Benchmark for C4H14MgN2O10P2 (P21)

### Volume
| source | value | notes |
|---|---|---|
| r2SCAN+rVV10 | 8.52 Å³/atom | calculated |
| expt. | 8.85 Å³/atom | 293 K, diffraction |